Simulation summary

1. MgNi2Zn3 (P6/mmm): HISS theoretical band gap Eg 0.0 eV
2. Nb3N5 (Cmcm, #63): hybrid DFT (HSE06) theoretical band gap Eg 1.7 eV
3. Hg3MgS4 (P-43m, #215): evGW0@r²SCAN theoretical band gap Eg 1.2 eV
4. CoAsO4 (C2/m), -1.2% biaxial strain in the (100) plane: MGGAC theoretical band gap Eg 2.7 eV
5. ZrHfB4 (P6/mmm, #191): DFT (PBEsol) theoretical band gap Eg 0.0 eV
6. Mn2CaO8 (P-3m1, #164): DD-RSH-CAM theoretical band gap Eg 4.5 eV
7. NbTe2IBr (P-1, #2): HSE06+D3(BJ) theoretical band gap Eg 0.6 eV
8. RuNb3 (Immm, #71): MS0 theoretical band gap Eg 0.0 eV
9. Rh2Ta5 (I4/mmm, #139): HISS theoretical band gap Eg 0.0 eV
10. hexagonal LiO (P63/mmc): DFT (r2SCAN) theoretical band gap Eg 2.8 eV [experimental value: optical gap = 3.0 eV (powder, 295 K, UV/Vis diffuse reflectance)]
11. Zr2Ti2N3 (C2/m, #12), cell parameters taken from Ti2V2N3: WC theoretical band gap Eg 0.0 eV
12. Ag2GeSeTe (P2_1/m, #11): DFT-LDA theoretical band gap Eg 0.0 eV